{"compound": "Ga (gallium)", "space_group": "R-3m", "system": "at 3 GPa", "method": "PET-OMat-S (machine-learned potential)", "remark": "without LO-TO splitting", "highest phonon wavenumber at q = 0 (without LO–TO splitting) [cm⁻¹]": 276, "measured": "Ga (Cmce) at ambient pressure: highest zone-centre phonon = 246 cm⁻¹ (Raman scattering)"}